First-principles data

| Formula | Symmetry | System | Method | Result | lab value |
|---|---|---|---|---|---|
| hcp V | P63/mmc | - | r²SCAN | magnetic moment 0.0 μB/atom | - |
| Ca-La-Ir compound Ca<sub>2</sub>LaIr | Cmcm | - | vdW-DF-cx | calculated E<sub>gap</sub> 0.0 eV | - |
| copper zinc tin sulfide Cu<sub>2</sub>ZnSnS<sub>4</sub> | I-42m | - | r²SCAN | incompressibility 77 GPa | Cu2ZnSnS4 (ordered kesterite, I-4): bulk modulus = 74 GPa (300 K, high-pressure powder XRD) |
| zirconium oxide Zr<sub>2</sub>O | P312 | - | phonons alone in r2SCAN, at 300 K | conduction-electron mean free path at 300 K calculated with r2SCAN plus any correction for spin-orbit interaction 3.1 nm; phonon-limited electrical resistivity at 300 K 119.85 μΩ·cm | - |
| Cu<sub>2</sub>Al<sub>2</sub>SeS<sub>3</sub> | C2 | - | Boltzmann equation in r2SCAN | proportion of κ<sub>L</sub> due to wave-like phonon tunnelling at 300 K (Boltzmann equation, r2SCAN) 1.83 %; highest-to-lowest directional ratio of lattice thermal conductivity κ<sub>l</sub> at 300 K obtained by solving the BTE with r2SCAN force constants 1.23; r2SCAN BTE phonon thermal conductivity κ<sub>ph</sub> in the direction of poorest heat conduction at 300 K 5.47 W/mK; mean relative phonon linewidth at 300 K (BTE, r2SCAN) 2.43 %; mean κ<sub>lat</sub> at T = 300 K obtained by solving the phonon Boltzmann equation with r2SCAN force constants 6.16 W/mK | - |
| CaInON | Pca2<sub>1</sub> | - | HSE06 | formation energy per atom -1.3 eV per atom | - |
| Ti<sub>10</sub>Si<sub>3</sub>As<sub>3</sub> | P-62m | - | r²SCAN | formation energy per atom -0.9 eV per atom | - |
| sodium gallium phosphide NaGaP | P-3m1 | - | r²SCAN | formation energy per atom -0.4 eV per atom | - |
| HfTaTc2 | Fm-3m | (331) surface | r²SCAN | surface energy per unit area 3.0 J m-2 | - |
| strontium titanium oxide Sr<sub>2</sub>Ti<sub>3</sub>O<sub>8</sub> | C2/m | - | r²SCAN | static dielectric constant 84 | - |
| Zr-Fe-Ga compound Zr<sub>6</sub>FeGa<sub>2</sub> | P-62m | - | r²SCAN | magnetic moment 0.0 μB/atom | - |
| CaLaCrTiO<sub>6</sub> | Pc | - | HSE06, on the structure from r2SCAN+U | high-frequency relative permittivity 4.95 | - |
| TiNb2C3 | C2/m | - | r²SCAN | shear modulus 212.2 GPa; elastic modulus (E) 514 GPa | - |
| Fe<sub>2</sub>GeSi(1 0 2) surface | P4/mmm | NSP calculation | r2SCAN+rVV10 | surface energy per unit area 1.7 J m-2 | - |
| Mg<sub>2</sub>TeI<sub>2</sub> | R-3m | - | HSE06+D3 | calculated E<sub>gap</sub> 2.4 eV | - |
| CuAlGeS<sub>4</sub>(1 0 0) surface | I-4 | - | r²SCAN | ionisation energy 6.0 eV | - |